DFT results

- CdSe2Te2Zn3 (space group Cmm2, orthorhombic): Stillinger-Weber (force field) atomic volume 26.8 A^3/atom
- O4SnW (1 0 0) surface (space group Cmmm, orthorhombic), film 13.6 angstroms in thickness: PBEsol electronic DOS in a window of about ±0.2 eV centered on the Fermi energy 0.262 states/eV per atom
- β-silicon nitride (space group P6_3/m, hexagonal), neutral nitrogen vacancy defect (site 1 of 2), 28-atom supercell: PBEsol average displacement of first-nearest-neighbor atoms away from the defect site -0.103 Å, largest displacement of a host atom 0.202 Å
- Ga2AlP3 (space group Cm), neutral Ga vacancy, 30-atom cell: r2SCAN average displacement of first-nearest-neighbor atoms away from the defect site -0.013 Å, largest displacement of a host atom 0.033 Å
- F3LiV (space group R3c, rhombohedral), titanium at the vanadium position, 12.5% Ti doping: PBEsol+U calculated energy separation between the highest filled and lowest empty states 1.612 eV
- Cs3Rb2Ca2As3 (space group Imm2): PET-MAD-S 1.6+D3(BJ) (machine-learned potential) formation energy from the elements -0.73 eV atom⁻¹
- GdCl3 (space group P63/m), (0001) surface, 8.1 Å film: PBEsol CBM depth below vacuum 5.33 eV
- MoW2 (0 1 0) surface (space group Fmmm, orthorhombic), film 4.5 angstroms in thickness: PBEsol electronic DOS in a window of about ±0.2 eV centered on the Fermi energy 0.973 states/eV per atom
- MnFeCo (space group I4mm): PBEsol longitudinal sound velocity vl (polycrystalline) 5.690 km/s, transverse elastic wave velocity in the polycrystal 3.300 km/s, Debye temperature from elastic wave velocities 491.5 K
- beta-MnNi: MEAM (force field) atomic volume 11.7 A^3/atom [expt.: volume 13.23 Å³/atom (diffraction)]
- CuNi3Sn2 (11-20) surface (space group P-6m2, hexagonal), film 8.6 angstroms in thickness: PBE electronic DOS in a window of about ±0.2 eV centered on the Fermi energy 0.610 states/eV per atom
- LaP2Ru2 (1 0 1) surface (space group I4/mmm, tetragonal), film 11.3 angstroms in thickness: PBEsol electronic DOS in a window of about ±0.2 eV centered on the Fermi energy 0.718 states/eV per atom